Calculated properties

formula  space group  system  observed  functional  remark  result
Y2Rh3Ga9(001) slab  Cmcm  -  -  r2SCAN  -  surface energy per unit area 1.4 J/m^2
AlSiCN(01-13) slab  P3m1  -  -  r2SCAN+rVV10  may be polar  surface energy per unit area 3.3 J/m^2
inverse spinel nickel gallate  Imma  -  NiGa2O4 (alloy, Fd-3m): band gap = 3.8 eV (film, spectroscopic ellipsometry)  HSE06  -  computed smallest valence-to-conduction band separation at the same k-point 3.11 eV; computed E_g (with SOC) 3.10 eV
KMgAsO4  R-3  -  -  DD-r2SCANH with spin-orbit coupling  -  DD-r2SCANH minimum direct gap minus fundamental gap 0.00 eV
Pr3RuGe2  Pnma  -  -  PBEsol  -  elastic shear modulus 28 GPa; Young's modulus E 75 GPa
ordered Ge0.125Si0.875  P-43m  -  -  first-order quasi-harmonic phonons in HSE06 (with r2SCAN's k-mesh correction)  -  quasi-harmonic atomic volume at room temperature (HSE06) 20.55 Å^3/atom; absolute ratio of negative- to positive-Grüneisen mode contributions to thermal expansion at room temperature (HSE06) 23 %
Zn2WO4  C2/c  -  -  AMSET without the carriers' screening of phonons (r2SCAN's bands fitted to HSE06's, with spin-orbit coupling)  -  μ_n at 900 K from AMSET 1 cm²/(V s); AMSET-calculated power factor (PF) at 900 K, maximised over electron concentration 3.5 μW/(cm K²); AMSET-predicted Seebeck coefficient α at 900 K for 10¹⁹ cm⁻³ electron doping -559 μV/K; peak n-type ZT at 900 K with an assumed lattice thermal conductivity 0.29; second-best-axis μ_n at 900 K computed with AMSET 1 cm²/(V s); Fröhlich scattering rate for electrons in the pristine material at 900 K 805.4 per ps
K2Ga4O7  P-31m  -  -  PBE0  -  electronic contribution to the dielectric constant 3.31; frequency of the lowest Γ-point optical mode 96 cm-1; ω_max(Γ) with LO–TO splitting 840 cm-1
MgAs2  C2/m  -  -  r2SCAN+rVV10  -  total magnetic moment per atom 0.0 μB/atom
ordered Mg0.25Hg0.75S(001) slab  I-42m  -  -  r2SCAN  -  ionisation energy 6.0 eV
BeB2C2  Pmmn  -  -  r2SCAN  -  largest principal value of the r2SCAN BTE lattice thermal conductivity tensor at room temperature 164.16 W m⁻¹ K⁻¹
BaNb2O3(PO4)2  R-3c  -  -  HSE06  -  total magnetic moment per atom 0.0 μB/atom
CsVTeO6  Imma  -  -  r2SCAN  -  elastic shear modulus 100 GPa; Young's modulus E 240 GPa
ilmenite-type magnesium metastannate  -  -  -  PBE0  -  cell volume per atom 11 Å^3/atom
Hf5Sn2  Cmcm  -  -  r2SCAN+rVV10  -  K_0 115 GPa
SrAg2GeSe4  I222  -  -  mBJ  -  computed E_g^dir − E_g (mBJ) 0.00 eV
Pt3Si  C2/m  (11-1) surface  -  r2SCAN  -  surface energy per unit area 1.6 J/m^2
ZnCo3Fe8O16  P1  -  -  r2SCAN+U with independent particles and r2SCAN+U's gap  -  variation of the optical absorption onset with polarisation 0.10 eV; IPA optical dielectric constant 5.60; absorption coefficient at 589 nm 1.67 per μm; theoretical maximum solar cell efficiency for a film 50 nm thick 8.7 %
K2TeSe3  P21/c  -  -  r2SCAN's bands fitted to HSE06's (with spin-orbit coupling)  -  energy gap E_g of the band structure used, at the HSE06+SOC level 2.46 eV
Ag2InGaTe4  I-4  -  -  r2SCAN  -  largest principal value of the r2SCAN BTE lattice thermal conductivity tensor at room temperature 1.73 W m⁻¹ K⁻¹
KMgBO3  P213  -  density = 2.543 g/cm³ (powder, X-ray density, X-ray diffraction)  HSE06  -  computed smallest valence-to-conduction band separation at the same k-point 6.32 eV; ρ_calc 2.54 g/cm^3; signed distance to the hull of all other phases (positive above) -4 meV/atom
Zn2SiTe4  I-4  temperature: 300, grain: 20  -  r2SCAN  -  c-axis lattice thermal conductivity at room temperature from the Boltzmann transport equation with r2SCAN 4.16 W m⁻¹ K⁻¹
Ti3MoC3  Cmcm  -  -  r2SCAN  -  formation energy -0.8 eV/atom
InAlSeS2  Cmc21  -  -  AMSET (on r2SCAN's bands)  -  μ_n (photodiode) 77.5 cm²/(V s); μ_p in the photodiode 7.9 cm²/(V s)